Simulation summary

Compound  Symmetry  Case  experimental value  Functional  Result
ordered Sn₀.₅Ge₀.₅S₀.₅Se₀.₅  R3m, #160  under biaxial strain of +3% in the (0001) plane  -  DFT (PBEsol)  lattice constant a 4.098 Å; lattice parameter c 19.25 Å; crystallographic density D_x 5.379 g/cc; mean NN distance 2.770 Å; smallest first-neighbour distance of tin 2.789 Å; longest center-to-vertex distance in the Sn coordination polyhedron 3.061 Å
rock-salt BaS  Fm3̄m, #225  under biaxial strain of -1.5% in the (111) plane  unstrained BaS (Fm-3m): density = 4.25 g/cm³ (given as specific gravity); unstrained BaS (rock salt, Fm-3m): a = 6.35 Å (298 K)  DFT (r2SCAN)  lattice constant a 6.388 Å; crystallographic density D_x 4.319 g/cc; mean NN distance 3.194 Å; smallest first-neighbour distance of sulfur 3.194 Å; longest center-to-vertex distance in the S coordination polyhedron 3.194 Å; out-of-plane strain normal to (111) 1.347 %
AlNbTiC  P6̄m2, #187  -  -  DFT (PBEsol)  lattice constant a 3.051 Å; lattice parameter c 13.81 Å; crystallographic density D_x 5.364 g/cc; mean NN distance 2.303 Å
rock-salt LaSb  Fm3̄m, #225  -  a = 6.48 Å (NaCl type (B1))  DFT (PBEsol)  lattice constant a 6.453 Å; crystallographic density D_x 6.444 g/cc; mean NN distance 3.226 Å
hcp Hf  P6₃/mmc, #194  -  a = 3.188, c = 5.042 Å (α, hcp, 273 K), density = 13.3 g/cm³ (hcp (A3 type), 293 K, X-ray density)  DFT (PBEsol)  lattice constant a 3.156 Å; lattice parameter c 4.993 Å; crystallographic density D_x 13.76 g/cc; mean NN distance 3.091 Å
Cd₂CaP₂  P3̄m1, #164  -  a = 4.277, c = 7.031 Å (CaAl2Si2 type, X-ray diffraction), density = 4.87 g/cm³ (CaAl2Si2 type, X-ray density, X-ray diffraction)  DFT (PBEsol)  lattice constant a 4.252 Å; lattice parameter c 6.932 Å; crystallographic density D_x 5.002 g/cc; mean NN distance 2.672 Å
L12 Ni₃Ge  Pm3̄m, #221  -  a = 3.57 Å (ordered Cu3Au type)  DFT (PBEsol)  lattice constant a 3.525 Å; crystallographic density D_x 9.429 g/cc; mean NN distance 2.493 Å; smallest first-neighbour distance of germanium 2.493 Å; longest center-to-vertex distance in the Ge coordination polyhedron 2.493 Å
4H-Ge  P6₃/mmc, #194  -  a = 3.99, c = 13.107 Å (4-layer polytype, powder X-ray diffraction refinement); Ge (diamond cubic, Fd-3m): density = 5.36 g/cm³  DFT (PBEsol)  lattice constant a 4.007 Å; lattice parameter c 13.12 Å; crystallographic density D_x 5.288 g/cc; mean NN distance 2.452 Å